Q: What does r²SCAN give for orthorhombic LaTh<sub>2</sub>FeSb<sub>6</sub> (#21)?
A: The formation energy is -0.82 eV/atom.

Q: What does r2SCAN+U+V give for monoclinic MnCrVSe<sub>3</sub> (#9) (element: Cr)?
A: The mean r2SCAN linear-response U is 5.78 eV and the average intersite interaction V with the ligands from r2SCAN linear-response theory is 0.23 eV.

Q: What does r²SCAN give for tetragonal Mg<sub>3</sub>Pd<sub>2</sub>Bi (#123)?
A: The calculated band gap E<sub>g</sub> is 0.00 eV.

Task: estimate the PBE result for tetragonal NaBa<sub>2</sub>CuO<sub>4</sub> (#139) (compare: mixture).
Answer: DFT-PBE atomic volume 16.39 A^3/atom and PBE formation energy -1.799 eV/atom

Experiment gives Ag2HgS2 (P21/c) a volume of 20.34 Å³/atom (diffraction).
Q: What does r2SCAN+D4 give for Ag2HgS2 (C2/m)?
A: The mean atomic volume is 23.1 A^3/atom.

Task: estimate the HSE06 result for PbFCl-type PbIF.
Answer: calculated band gap E<sub>g</sub> 2.63 eV

Task: estimate the r²SCAN result for orthorhombic NaCuF<sub>3</sub> (#72).
Answer: calculated band gap E<sub>g</sub> 1.29 eV

Q: What does r2SCAN+rVV10 give for CuC6N2H8Cl (C2/c)?
A: The formation energy is -0.14 eV/atom.

Q: What does PBE give for tetragonal Ni<sub>6</sub>PdPt (#123)?
A: The max. atomic moment is 0.79 Bohr magnetons, the magnetic polarization J is 0.60 T, the unsigned degree of spin polarisation at E<sub>F</sub> is 79 % and the magnetic energy difference ΔE = E<sub>other</sub> − E<sub>FM</sub> (lowest-energy other order) is 61 meV per magnetic atom.

Task: estimate the PBE result for CsNbI3 (P63/mmc).
Answer: formation energy -0.80 eV/atom

Task: estimate the r²SCAN result for trigonal Li<sub>2</sub>HfN<sub>2</sub> (#164).
Answer: density ρ 7.41 g/cc, formation energy ΔE<sub>cp</sub> relative to the most competing phases -111 meV/atom and atomisation energy per atom 5.18 eV/atom

Q: What does PBE give for Mn2FeSn3 (Cmmm)?
A: The net magnetic moment μ is 1.00 Bohr magnetons per atom.

Q: What does r²SCAN give for rhombohedral MnTcO<sub>3</sub> (#148)?
A: The net magnetic moment μ is 0.40 Bohr magnetons per atom.

Task: estimate the DD-RSH-CAM with spin-orbit coupling result for hexagonal Cs<sub>2</sub>KAs (#194).
Answer: calculated minimum direct energy gap less the fundamental gap with the dielectric-dependent range-separated hybrid DD-RSH-CAM 0.13 eV

Q: What does r2SCAN+rVV10 give for tetragonal CsNa<sub>2</sub>CuO<sub>2</sub> (#139)?
A: The net magnetic moment μ is 0.00 Bohr magnetons per atom.

Task: estimate the r²SCAN result for CoF4 (Cmce).
Answer: density ρ 3.61 g/cc and atomisation energy per atom 3.37 eV/atom

Experiment gives NaF (rock-salt, Fm-3m) a formation enthalpy of -136 kcal/mol.
Q: What does r2SCAN0 give for cubic NaF (#221)?
A: The formation energy is -2.86 eV/atom.

Q: What does r²SCAN give for hexagonal CaPt<sub>2</sub>Al (#194)?
A: The mean atomic volume is 19.3 A^3/atom.

In experiments on SiO2 (P41212), the bulk modulus is 11.5 GPa (single crystal, X-ray diffraction under pressure).
Task: estimate the r²SCAN result for alpha-cristobalite SiO<sub>2</sub>.
Answer: bulk modulus K 15 GPa

Q: What does r²SCAN give for rhombohedral Cs<sub>5</sub>PtSeI (#160) (ISPIN = 1)?
A: The calculated band gap E<sub>g</sub> is 2.24 eV.

Task: estimate the r²SCAN result for tetragonal LiZrGe (#129).
Answer: mean atomic volume 17.6 A^3/atom

Task: estimate the r²SCAN result for Eu4Be3Si5 (P-6m2).
Answer: bulk modulus K 68 GPa

Task: estimate the r²SCAN result for cubic Fe<sub>4</sub>RuRh<sub>3</sub> (#229).
Answer: formation energy -0.18 eV/atom

Task: estimate the r²SCAN result for rhombohedral ScCrS<sub>3</sub> (#148) (remark: the magnetic order is undecided).
Answer: max. atomic moment 2.75 Bohr magnetons, magnetic polarization J 0.37 T and magnetic energy difference ΔE = E<sub>other</sub> − E<sub>FM</sub> (lowest-energy other order) 0.0 meV per magnetic atom

Q: What does r2SCAN+D4 give for orthorhombic BiTeI (#62)?
A: The mean atomic volume is 37.9 A^3/atom.

Task: estimate the r2SCAN+U result for rhombohedral BaLaFeO<sub>3</sub> (#166).
Answer: density ρ 5.48 g/cc

Q: What does r2SCAN+rVV10 give for monoclinic K<sub>2</sub>AgF<sub>4</sub> (remark: the magnetic order is undecided)?
A: The net magnetic moment μ is 0.14 Bohr magnetons per atom.

Task: estimate the LDA result for rhombohedral Y<sub>3</sub>Ag<sub>3</sub>Sn<sub>2</sub>Se<sub>8</sub> (#166) (compare: mixture).
Answer: V<sub>0</sub> (LDA) 23.09 A^3/atom and E<sub>form</sub> calculated within the LDA -0.967 eV/atom

Task: estimate the r²SCAN result for tetragonal Cu<sub>2</sub>VO<sub>4</sub> (#141) (remark: the magnetic order is undecided).
Answer: max. atomic moment 0.39 Bohr magnetons, magnetic polarization J 0.00 T and unsigned degree of spin polarisation at E<sub>F</sub> 0.0 %

Q: What does PBE give for AgPbF8 (P21/c)?
A: The formation energy is -1.30 eV/atom.

Q: What does r2SCAN+rVV10 give for K2PdBr5 (P4/mmm)?
A: The net magnetic moment μ is 0.00 Bohr magnetons per atom.

Q: What does PBE give for tetragonal ThIr<sub>2</sub>As<sub>2</sub> (#129)?
A: The calculated band gap E<sub>g</sub> is 0.00 eV.